Computed values

At the r²SCAN level, 15R-SiC shows a lattice parameter a of 3.077 angstrom, a c of 37.77 angstrom, a crystal density of 3.225 g/cm³, an average nearest-neighbor distance of 1.884 angstrom, a d_min(Si–first shell) of 1.883 angstrom and a largest Si–ligand distance in the first coordination shell of 1.894 angstrom. When SiC (R3m) is measured, a = 3.08, c = 37.7 Å (15-layer polytype) and the density is 3.21 g/cm³ (15R).

At the r²SCAN level, orthorhombic Ga2In2B2AsSb5 in Pmm2 (at 1.5 GPa) shows a lattice parameter a of 4.094 angstrom, a lattice constant b of 12.33 angstrom, a c of 5.975 angstrom, a crystal density of 5.915 g/cm³, an average nearest-neighbor distance of 2.407 angstrom and a d_min(Ga–first shell) of 2.417 angstrom.

According to r²SCAN, rhombohedral AlB4P3As2 in R3m has a lattice parameter a of 3.394 angstrom, a c of 42.39 angstrom, a crystal density of 3.688 g/cm³ and an average nearest-neighbor distance of 2.020 angstrom.

According to r²SCAN, monoclinic InB3P3As in Cm (at 4 GPa) has a lattice parameter a of 12.88 angstrom, a lattice constant b of 3.402 angstrom, a c of 6.058 angstrom, a crystal density of 4.388 g/cm³, an average nearest-neighbor distance of 2.051 angstrom and a d_min(B–first shell) of 1.940 angstrom.

According to r2SCAN+D3(BJ), CuAgC8N6 in Cm (remark: doubtful) has a lattice parameter a of 10.97 angstrom.

According to HSE06+D3, C8H4N2S2 in P21/c has a lattice parameter a of 3.972 angstrom, a lattice constant b of 16.04 angstrom, a c of 7.181 angstrom, a crystal density of 1.653 g/cm³, an average nearest-neighbor distance of 1.263 angstrom and a lattice angle β of the conventional cell of 122.4 degrees.

According to r²SCAN, triclinic Fe4Sb4Se3S in P1 (at 10 GPa) has a lattice parameter a of 5.920 angstrom, a lattice constant b of 6.018 angstrom, a c of 6.023 angstrom, a crystal density of 8.266 g/cm³, an average nearest-neighbor distance of 2.322 angstrom and a d_min(S–first shell) of 2.189 angstrom.

According to PBEsol, rhombohedral Ba2MnB2O6 in R-3m (remark: not the ground state) has a lattice parameter a of 5.383 angstrom, a c of 16.52 angstrom, a crystal density of 5.376 g/cm³ and an average nearest-neighbor distance of 1.707 angstrom.

At the r²SCAN level, tetragonal MgZr2ScRu2 in I4mm shows a lattice parameter a of 4.636 angstrom, a c of 21.01 angstrom, a crystal density of 6.677 g/cm³ and an average nearest-neighbor distance of 2.834 angstrom.

At the r2SCAN+D3(BJ) level, monoclinic C12H4Cl4S4 in P2_1/c shows a lattice parameter a of 4.168 angstrom, a lattice constant b of 13.91 angstrom, a c of 12.15 angstrom, a crystal density of 1.976 g/cm³, an average nearest-neighbor distance of 1.408 angstrom and a lattice angle β of the conventional cell of 94.25 degrees. Measurements on it find a = 4.289, b = 13.968, c = 11.991 Å (single crystal, 123.1 K, single-crystal X-ray diffraction, on the paper's own axes).

According to r²SCAN, rhombohedral Ti3Mo2 in R-3m has a lattice parameter a of 4.499 angstrom, a c of 13.91 angstrom, a crystal density of 6.852 g/cm³ and an average nearest-neighbor distance of 2.645 angstrom.

According to HSE06, La2YIn3S6 in C2/m has a lattice parameter a of 7.205 angstrom, a lattice constant b of 12.47 angstrom, a c of 7.835 angstrom, a crystal density of 4.478 g/cm³, an average nearest-neighbor distance of 2.893 angstrom and a lattice angle β of the conventional cell of 107.8 degrees.

According to PBEsol, trigonal Cd2Hg3ZnS6 in P3m1 has a lattice parameter a of 4.082 angstrom, a c of 20.13 angstrom, a crystal density of 6.197 g/cm³ and an average nearest-neighbor distance of 2.483 angstrom.

According to r2SCAN+D3(BJ), orthorhombic B4N2PAs in Pmm2 has a lattice parameter a of 2.859 angstrom, a lattice constant b of 7.088 angstrom, a c of 5.105 angstrom, a crystal density of 2.844 g/cm³ and an average nearest-neighbor distance of 1.569 angstrom.

At the PBEsol level, Ca2Sn4BiSb3 in Pm (at 2 GPa) shows a lattice parameter a of 4.490 angstrom, a lattice constant b of 4.537 angstrom, a c of 13.04 angstrom, a crystal density of 7.168 g/cm³, an average nearest-neighbor distance of 3.192 angstrom and a d_min(Bi–first shell) of 3.188 angstrom.

At the r²SCAN level, hexagonal ZrScB4 in P6/mmm shows a lattice parameter a of 3.154 angstrom, a c of 7.084 angstrom, a crystal density of 4.882 g/cm³ and an average nearest-neighbor distance of 2.061 angstrom.

At the r²SCAN level, triclinic KGaBr6 in P1 (-1% uniaxial strain along [001]) shows a lattice parameter a of 6.365 angstrom, a lattice constant b of 6.670 angstrom, a c of 7.297 angstrom, a crystal density of 3.246 g/cm³, an average nearest-neighbor distance of 2.498 angstrom and a d_min(K–first shell) of 3.440 angstrom.

According to HSE06+D3, monoclinic C4OS5 in Pc has a lattice parameter a of 4.102 angstrom, a lattice constant b of 11.08 angstrom, a c of 8.950 angstrom, a crystal density of 1.908 g/cm³, an average nearest-neighbor distance of 1.527 angstrom and a lattice angle β of the conventional cell of 106.3 degrees. Experiment gives it a = 3.964, b = 11.021 Å (single crystal, 294 K, single-crystal X-ray diffraction, on the paper's own axes).

According to r²SCAN, hexagonal CdMoN2 in P6_3mc (-1.5% uniaxial strain along [0001]) has a lattice parameter a of 2.975 angstrom, a c of 12.41 angstrom, a crystal density of 8.254 g/cm³, an average nearest-neighbor distance of 2.101 angstrom, a d_min(Mo–first shell) of 2.077 angstrom and a largest Mo–ligand distance in the first coordination shell of 2.128 angstrom.

At the HSE06 level, orthorhombic Be2Zn2STe3 in Pmm2 (at 0.5 GPa) shows a lattice parameter a of 3.999 angstrom, a lattice constant b of 4.028 angstrom, a c of 11.41 angstrom, a crystal density of 5.093 g/cm³, an average nearest-neighbor distance of 2.421 angstrom and a d_min(Te–first shell) of 2.434 angstrom.

At the r²SCAN level, BaCaAl4Se4Te4 in C222 (+0.75% uniaxial strain along [010]) shows a lattice parameter a of 6.505 angstrom, a lattice constant b of 11.75 angstrom, a c of 11.45 angstrom, a crystal density of 4.222 g/cm³, an average nearest-neighbor distance of 2.602 angstrom and a d_min(Al–first shell) of 2.385 angstrom.

According to r²SCAN, hexagonal CuCN in P6mm (+2.4% biaxial strain in the (11-20) plane) has a lattice parameter a of 3.432 angstrom, a c of 4.898 angstrom, a crystal density of 3.029 g/cm³, an average nearest-neighbor distance of 1.400 angstrom, a d_min(N–first shell) of 1.169 angstrom and a largest N–ligand distance in the first coordination shell of 1.169 angstrom. In the lab, unstrained CuCN (monoclinic) shows a density of 2.92 g/cm³.

At the r²SCAN level, orthorhombic Ba3Sr3Zn2CdSn3 in Imm2 shows a lattice parameter a of 5.808 angstrom, a lattice constant b of 17.43 angstrom, a c of 8.209 angstrom, a crystal density of 5.093 g/cm³ and an average nearest-neighbor distance of 3.539 angstrom.

At the r²SCAN level, tetragonal IrCoGa2 in P4/mmm shows a lattice parameter a of 2.943 angstrom, a c of 5.908 angstrom, a crystal density of 12.68 g/cm³ and an average nearest-neighbor distance of 2.521 angstrom.

According to r²SCAN, monoclinic Ba4N4ClF in C2 has a lattice parameter a of 14.93 angstrom, a lattice constant b of 4.268 angstrom, a c of 7.125 angstrom, a crystal density of 4.955 g/cm³, an average nearest-neighbor distance of 2.130 angstrom and a lattice angle β of the conventional cell of 103.1 degrees.

At the HSE06 level, ScHfNO2 in I212121 (-1% biaxial strain in the (001) plane) shows a lattice parameter a of 5.306 angstrom, a lattice constant b of 5.614 angstrom, a c of 8.058 angstrom, a crystal density of 7.457 g/cm³, an average nearest-neighbor distance of 2.051 angstrom and a d_min(Hf–first shell) of 2.022 angstrom.

At the r²SCAN level, cubic Ba4AsS3 in Pm-3m (+2.4% biaxial strain in the (111) plane) shows a lattice parameter a of 6.540 angstrom, a crystal density of 4.282 g/cm³, an average nearest-neighbor distance of 3.270 angstrom, a d_min(Ba–first shell) of 3.270 angstrom, a largest Ba–ligand distance in the first coordination shell of 3.270 angstrom and an out-of-plane strain ε⊥ for the (111) orientation of -2.338 %.

At the HSE06+D3 level, trigonal SnGeSSe3 in P3m1 shows a lattice parameter a of 3.655 angstrom, a c of 24.92 angstrom, a crystal density of 5.302 g/cm³, an average nearest-neighbor distance of 2.580 angstrom, a d_min(S–first shell) of 2.483 angstrom and a largest S–ligand distance in the first coordination shell of 2.564 angstrom.

At the r²SCAN level, orthorhombic MgHg2Hf3Ti3Ag3 in Cmm2 (-0.5% uniaxial strain along [010]) shows a lattice parameter a of 4.357 angstrom, a lattice constant b of 13.02 angstrom, a c of 8.086 angstrom, a crystal density of 10.34 g/cm³, an average nearest-neighbor distance of 2.886 angstrom and a d_min(Mg–first shell) of 2.822 angstrom.

At the PBEsol level, monoclinic ordered In0.75Al0.25Sb in P2/m shows a lattice parameter a of 7.262 angstrom, a lattice constant b of 4.200 angstrom, a c of 7.356 angstrom, a crystal density of 6.733 g/cm³, an average nearest-neighbor distance of 2.918 angstrom and a lattice angle β of the conventional cell of 109.3 degrees.

According to PBEsol, trigonal Na2Nb2Se3S in P3m1 has a lattice parameter a of 3.479 angstrom, a c of 14.75 angstrom, a crystal density of 5.379 g/cm³ and an average nearest-neighbor distance of 2.640 angstrom.

At the r²SCAN level, Ti5Pt4NiGe5 in R3m (at 1.5 GPa) shows a lattice parameter a of 4.152 angstrom, a c of 50.90 angstrom, a crystal density of 9.450 g/cm³, an average nearest-neighbor distance of 2.516 angstrom, a d_min(Ni–first shell) of 2.399 angstrom and a largest Ni–ligand distance in the first coordination shell of 2.511 angstrom.